Simulation summary

With r2SCAN, we obtain for B2InMg2 (P6_3/mmc, No. 194) a shear elastic modulus of 57 GPa.

With PBEsol, with the gap widened to HSE06's, we obtain for Al3LiSb2Si (P3m1, No. 156) (carriers: holes) an electronic dielectric constant with a scissor shift to the HSE06 band gap of 12.0 and a static permittivity ε_s (HSE06-corrected band gap) of 14.2.

Calculations on CaMgMn2O4 (R-3m, No. 166) with r2SCAN yield a maximum local magnetic moment of 4.20 μB, a μ_0M of 0.00 T and an E(lowest non-FM order) − E(FM) of -37 meV per magnetic atom.

Experimentally, CrB2 (P6/mmm) has a work function of 3.36 eV (thermionic constant term, thermionic emission). With PBEsol, we obtain for the (01-15) surface of CrB2 (R-3m) (no spin) an E_vac − E_F of 4.76 eV.

With r2SCAN, we obtain for O6Pt3Zn (Cmmm, No. 65) a ρ of 11.06 g/cm3, a formation energy with respect to competing phases of -33 meV atom⁻¹ and an E_coh per atom of 4.41 eV atom⁻¹.

With r2SCAN, we obtain for Ca2NiO4 (Pbam, No. 55) a shear elastic modulus of 73 GPa and an elastic modulus of 183 GPa.

Calculations on LiPtScSn (F-43m, No. 216) (temperature: 300, grain: 50) with Boltzmann equation in PET-MAD, on a structure that the potential relaxed and DFT didn't yield a κ_l,avg (grain size 50 nm, 300 K, MLIP-BTE) of 1.95 W/(m·K).

With r2SCAN, for the best-conducting or the mean polarisation, we obtain for CaLaO2 (R-3m, No. 166) a photon energy at which the imaginary part of the interband dielectric function reaches 1 (highest-conductivity polarization or polarization average) of 0.54 eV and a ħω_p of the lowest plasmon (most conductive polarisation or polarisation average) of 2.47 eV.

With Boltzmann equation in PET-MAD, on a structure that the potential relaxed and DFT didn't, we obtain for B12Br15K3Sn (R3, No. 146) (temperature: 300) an average fractional linewidth Γ/ω at T = 300 K from the phonon BTE with an ML potential of 12.00 %.

With HSE06+D3, we obtain for BeIBr (Pna21) a computed band gap of 5.41 eV.

Calculations on Bi2Ga3In2O11Sn (P3m1, No. 156) with r2SCAN yield a bulk modulus B_0 of 159 GPa.

Calculations on Bi6PoTe2 (P-3m1) with r2SCAN+D4 yield a bulk modulus B_0 of 36 GPa.

With r2SCAN+rVV10, we obtain for Be3P2 (Pmma, No. 51) a shear elastic modulus of 77 GPa and an elastic modulus of 184 GPa.

As measured, N4WZn3 (Pmn21) has a band gap of 4.0 eV (powder, diffuse reflectance). Calculations on N4WZn3 (P-43m, No. 215) with HSE06 yield a computed band gap of 3.13 eV.

With r2SCAN, we obtain for OsSi6Ti (R-3, No. 148) a computed smallest valence-to-conduction band separation at the same k-point of 0.22 eV.

With r2SCAN+rVV10 with the gap of HSE06, with independent particles, we obtain for AlCsTe2 (C2/c, No. 15) a film extinction coefficient at 248 nm of 1.46 and a film refractive index at 248 nm of 2.97.

Calculations on Co2Mn7N9 (C2/m, No. 12) with r2SCAN yield an E_f of -0.41 eV atom⁻¹.

With DD-RSH-CAM with spin-orbit coupling, we obtain for Al2P4Sr3 (C2/c, No. 15) a computed minimum direct energy gap less the fundamental gap with the dielectric-dependent range-separated hybrid DD-RSH-CAM of 0.00 eV.

With r2SCAN, we obtain for H6In5O12Sn (P1, No. 1) a difference in %R between polarizations (λ = 633 nm) of 2 points, a mean interband contribution to Im ε between 800 and 2500 nm of 0.9, a mean absorption cross section per unit volume of a small sphere in water at wavelengths from 700 to 1350 nm of 27.5 μm² per μm³ and a mean absorption cross section per unit volume of a small sphere in water at wavelengths from 400 to 700 nm of 1.1 μm² per μm³.

Calculations on AlCu2GaO4 (P-3m1, No. 164) with r2SCAN+U yield a computed smallest valence-to-conduction band separation at the same k-point of 3.19 eV.

Calculations on ScNiH6 (R-3m) with r2SCAN yield a bulk modulus B_0 of 87 GPa.

Calculations on Pb3HfSn2O9 (P-3) with HSE06 yield a computed band gap of 3.94 eV.

With phonons alone in PBEsol, with the spins held in order, at 300 K, we obtain for FeCo3Ni2 (P-62m) a phonon-limited electrical resistivity at 300 K of 3.11 uOhm cm and a phonon-limited electron MFP at 300 K of 58.6 nm.

Calculations on NO2SY3 (P6_3mc, No. 186) with HSE06 yield a computed smallest valence-to-conduction band separation at the same k-point of 3.40 eV and a ρ of 4.86 g/cm3.

Calculations on Cu3LaO7Sr2 (Pmmm, No. 47) with r2SCAN yield a shear elastic modulus of 55 GPa and an elastic modulus of 146 GPa.

Calculations on CdPd (P6_3/mmc, No. 194) with r2SCAN yield an E_f of -0.31 eV atom⁻¹.

Calculations on Se2Sn3Te (P2_1/c, No. 14) with HSE06 yield a computed band gap of 0.94 eV.

Calculations on the BHf2N (111) surface (Cmcm, No. 63) with r2SCAN yield an E_vac − E_F of 3.19 eV.

Experimentally, AuSn4 (phase not stated) has a formation enthalpy of -9.25 kcal/mol (298.15 K). With PBEsol, we obtain for eta-AuSn4 (Ccce, No. 68) an E_f of -0.11 eV atom⁻¹.

Calculations on Au4Bi7O18Y (P1, No. 1) with r2SCAN yield an E_f of -1.16 eV atom⁻¹.

Calculations on the IrSiV6 (114) surface (P-4m2, No. 115) with r2SCAN yield an E_vac − E_F of 4.25 eV.

With revTPSS, we obtain for Au2HfSc (Fm-3m, No. 225) a ρ of 13.50 g/cm3 and a DOS at the Fermi level of 0.98 per eV per atom.